Crystal	Space group	System	Method	Remark	Result	observed
ZnPbS2(11-20) slab	R3m, no. 160	t_film = 5.8 Å	HSE06@PBE	-	calculated bandgap 2.50 eV	-
WSSe	R3m, no. 160	atomically thin sheet, 3-layer stack	PBE+D3(BJ)	-	cleavage energy E_cl 0.65 J/m2	-
alpha-Si3N4	P31c	-	HSE06@PBE	-	calculated largest E_g near the Fermi energy 6.089 eV; calculated gap between the highest occupied and lowest unoccupied levels 6.089 eV	optical gap = 5.6 eV (powder, diffuse reflectance edge)
CrSr3N3(0001) slab	P6_3/m, no. 176	t_film = 13.1 Å	PBEsol	doubtful	work function Φ 2.53 eV	-
Sc2InAlO6	Cm	-	MACE-MPA-0 (machine-learned potential)	-	G_VRH 47.76 GPa; modulus of elasticity (Hill average) 127.4 GPa; Poisson's ratio from the Hill-averaged bulk and shear moduli 0.334; longitudinal acoustic velocity (polycrystalline average) 6.697 km/s; transverse wave speed c_T in a polycrystalline solid 3.345 km/s; θ_D^el 478.3 K	-
Ti2Sn	P63/mmc	-	PBEsol	-	cell length a 4.689 Å; length of lattice vector c 5.564 Å; crystallographic density D_x 6.724 g cm⁻³; average nearest-neighbor distance ⟨d_NN⟩ 2.732 Å; minimum atomic pair distance r_min 2.707 Å	a = 4.65 Å (hP6)
CuLiS(1 0 1) slab	P4_2/mmc, no. 131	t_film = 9.5 Å	r2SCAN	-	IP 3.51 eV	-
AlGa2NP2(1 0 0) slab	Imm2, no. 44	t_film = 3.6 Å	HSE06@PBE	-	calculated bandgap 1.97 eV	-
alpha-InCuSe2(1 1 0) slab	-	t_film = 8.3 Å	LDA	doubtful: it includes the strain energy of another functional's geometry	γ_surf 0.50 J/m2	-
Bi2Te3	R-3m, no. 166	atomically thin sheet, 2-layer stack	PBE	-	calculated E_g (direct) 0.650 eV	bulk Bi2Te3 (R-3m): smallest direct gap = 0.18 eV
1T-PdTe2(10-10) slab	-	t_film = 14.0 Å	optB88-vdW	-	electronic density of states near the Fermi level (within about 0.2 eV) 0.381 states/eV per atom	-
wurtzite CdTe	P63mc	neutral Cd vacancy, 36-atom cell, Cd-rich	r2SCAN	-	formation energy E_f 2.97 eV	-